Computed values

- Sm2Cr3Sn4 [Cmce, orthorhombic]: GGA-PBE unit-cell edge length a 6.244 Å, unit-cell edge length b 15.99 Å, c-axis length 8.197 Å
- hexagonal Laves phase TaCr2, +2.4% biaxial strain in the (11-20) plane: GGA-PBE unit-cell edge length a 4.951 Å, c-axis length 8.237 Å, density 11.09 g/cc, avg. NN distance rNN 2.547 Å, shortest Ta nearest-neighbour distance 2.829 Å, maximum first-shell Ta–neighbour separation r_max 3.120 Å [experimental value: unstrained TaCr2 (C14, P63/mmc): density 11.2 g/cm³; unstrained TaCr2 (MgZn2 type (C14), P63/mmc): a = 4.925, c = 8.062 Å (high-temperature form)]
- Nb5Ga13 [Cmmm, orthorhombic], -2% uniaxial strain along [001]: GGA-PBE unit-cell edge length a 3.834 Å, unit-cell edge length b 40.83 Å, c-axis length 3.722 Å, density 7.815 g/cc, avg. NN distance rNN 2.672 Å, shortest Ga nearest-neighbour distance 2.623 Å [experimental value: Nb5Ga13 (Cmmm): a = 3.778, b = 40.335, c = 3.778 Å (diffraction, on the paper's own axes)]
- TaNb3P4 [Pmm2]: r²SCAN unit-cell edge length a 3.332 Å, unit-cell edge length b 3.337 Å, c-axis length 11.43 Å, density 7.628 g/cc, avg. NN distance rNN 2.534 Å, shortest Ta nearest-neighbour distance 2.529 Å
- PbSnSSe [R3m, rhombohedral]: GGA-PBEsol unit-cell edge length a 4.188 Å, c-axis length 20.52 Å, density 6.984 g/cc, avg. NN distance rNN 2.925 Å
- MnFePd6 [P4/mmm, tetragonal], +0.75% biaxial strain in the (001) plane: GGA-PBEsol unit-cell edge length a 5.467 Å, c-axis length 3.801 Å, density 10.95 g/cc, avg. NN distance rNN 2.704 Å, shortest Mn nearest-neighbour distance 2.724 Å, maximum first-shell Mn–neighbour separation r_max 2.733 Å
- K3Cr2Co2O8 [Pmmn, orthorhombic]: PBE+U unit-cell edge length a 2.998 Å, unit-cell edge length b 12.28 Å, c-axis length 10.17 Å
- Cd3In [Immm, orthorhombic], -1.6% uniaxial strain along [100]: GGA-PBEsol unit-cell edge length a 2.879 Å, unit-cell edge length b 5.568 Å, c-axis length 11.20 Å, density 8.366 g/cc, avg. NN distance rNN 2.879 Å, shortest In nearest-neighbour distance 2.879 Å
- TiGeSi [Fdd2]: r²SCAN unit-cell edge length a 4.906 Å, unit-cell edge length b 8.644 Å, c-axis length 8.432 Å, density 5.519 g/cc, avg. NN distance rNN 2.577 Å
- TiVO4 [I-4m2, tetragonal]: GGA-PBE unit-cell edge length a 3.770 Å, c-axis length 9.563 Å, density 3.978 g/cc, avg. NN distance rNN 1.928 Å, shortest Ti nearest-neighbour distance 1.935 Å, maximum first-shell Ti–neighbour separation r_max 2.023 Å
- Ta2VC3 [P-3m1, trigonal], -1.6% uniaxial strain along [0001]: GGA-PBE unit-cell edge length a 3.128 Å, c-axis length 7.406 Å, density 11.88 g/cc, avg. NN distance rNN 2.172 Å, shortest Ta nearest-neighbour distance 2.193 Å, maximum first-shell Ta–neighbour separation r_max 2.234 Å
- Ag5PdSn2 [Pmm2, orthorhombic]: GGA-PBE unit-cell edge length a 4.779 Å, unit-cell edge length b 5.966 Å, c-axis length 5.265 Å, density 9.769 g/cc, avg. NN distance rNN 2.902 Å
- Cd2ZnTe3 [Cm], +1% uniaxial strain along [001]: GGA-PBE unit-cell edge length a 23.79 Å, unit-cell edge length b 4.558 Å, c-axis length 8.016 Å, density 5.469 g/cc, avg. NN distance rNN 2.760 Å, shortest Zn nearest-neighbour distance 2.697 Å
- Cs2LiGaBr6 [P4/mmm, tetragonal]: GGA-PBEsol unit-cell edge length a 5.323 Å, c-axis length 10.82 Å, density 4.451 g/cc, avg. NN distance rNN 2.776 Å
- ZnSe (zinc monoselenide) [P4/nmm, tetragonal], -3% biaxial strain in the (001) plane: PBE+D3(BJ) unit-cell edge length a 3.950 Å, c-axis length 5.436 Å, density 5.652 g/cc, avg. NN distance rNN 2.504 Å, shortest Zn nearest-neighbour distance 2.504 Å, maximum first-shell Zn–neighbour separation r_max 2.504 Å [experimental value: unstrained ZnSe (cubic, F-43m): density 5.262 g/cm³ (single crystal, 298 K)]
- HfZrO4 [Pmmn]: LDA unit-cell edge length a 3.547 Å, unit-cell edge length b 3.547 Å, c-axis length 10.19 Å, density 8.641 g/cc, avg. NN distance rNN 2.065 Å